Computed values

Formula	Space group	Method	Computed band gap [eV]	observed
SrSc2F8	C2/m	HSE06	8.10	-
cesium palladium uranium selenide Cs2Pd3USe6	No. 69	HSE06	1.58	-
vanadium trioxide	No. 2	HSE06	2.62	V2O3 (C2/c): band gap 0.6 eV (at an unstated temperature)
CsNa2BS3	Pmmn	HSE06	3.47	-
strontium calcium indium oxide SrCa2InO	No. 123	r2SCAN+rVV10	0.00	-
rubidium magnesium mercury fluoride Rb3MgHg2F9	No. 164	HSE06	3.83	-
LaPt2Ga2 intermetallic	No. 129	r²SCAN	0.00	-
potassium lithium plutonium oxide K2LiPu3O12	No. 166	HSE06	2.44	-
bismuth platinum gallium oxide BiPtGaO6	No. 163	HSE06	0.10	-
thallium indium bromide TlIn2Br4	No. 12	r2SCAN+rVV10	1.70	-
PtCaTeO6	No. 149	HSE06	4.09	-
lanthanum rhodium gold carbide La6RhAu2C	No. 14	r²SCAN	0.00	-
Sr3VB3O9	No. 148	HSE06	3.22	-
C7H20Cl3CoN4O5	Pc	HSE06	4.48	-
magnesium ruthenium silicide MgRu3Si2	No. 123	HSE06	0.00	-
manganese sulfide Mn3S4	No. 2	HSE06	0.77	-